First-principles data

Calculations on AlB2-type TiB$_2$ (space group P6/mmm, No. 191) with DFT (PBE) yield a cell volume per atom of 9 Å3/atom. When it is measured, the volume is 8.59 Å³/atom (diffraction).